We ran PBE on monoclinic Mo2Ru3Co (No. 8) (+2.4% uniaxial strain along [010]) and found that its lattice parameter a is 9.744 Å, its unit-cell edge length b is 2.810 Å, its lattice parameter c is 6.357 Å, its density ρ is 10.91 g cm⁻³, its mean nearest-neighbour (NN) spacing is 2.627 Å and its minimum first-shell distance around Co is 2.614 Å.

We ran PBEsol on monoclinic Ge2Sb2S5 (No. 8) and found that its enthalpy of formation is -0.25 eV/atom.

When half-Heusler ScNiSb (F-43m) is calculated with r2SCAN, the hole conductivity effective mass (directional harmonic mean) is 0.310 m₀.

When rhombohedral ordered CdS0.2Se0.8 (No. 160) is calculated with MACE-MPA-0 (machine-learned potential), the enthalpy of formation is -0.63 eV/atom.

When TaFe2 (Fd-3m) is calculated with MACE-MPA-0 (machine-learned potential), the average volume per atom is 13.2 Å^3/atom.

When rhombohedral cadmium chloride (No. 166) (+1.5% uniaxial strain along [1-100]) is calculated with PBE+D3(BJ), the calculated minimum direct band gap is 3.558 eV. Experimentally, unstrained CdCl2 (R-3m) has a band gap of 6.4 eV (single crystal, near-normal-incidence reflectance).

We ran PET-OMat-S (machine-learned potential) on CdHgZn2S4 (P3m1) and found that its compression modulus is 58 GPa.

We ran LDA on monoclinic InCu7O4 (No. 12) (remark: doubtful: it includes the strain energy of another functional's geometry) and found that its enthalpy of formation is -0.54 eV/atom.

We ran SCAN on Mg3HgO4 (Cmmm) (-2.25% biaxial strain in the (100) plane, other dimensions held) and found that its energy relative to the unstrained structure is 13.91 meV atom⁻¹ and its direction-averaged in-plane stress σip (positive for tension) is -9.206 GPa.

We ran PBE+U on orthorhombic MgEuGa (No. 62) and found that its calculated band gap on the k-point mesh, which may exceed the true gap (0 if below 0.1 eV) is 0.00 eV.

We ran PBE on Mg2HgZnS4 (Cm) and found that its hole conductivity effective mass (directional harmonic mean) is 0.610 m₀.

We ran PBE+D3 on hexagonal lithium iodide and found that its calculated band-gap energy is 4.49 eV. Measurements on LiI (P63mc) find an optical gap of 6.12 eV (film, exciton spectrum).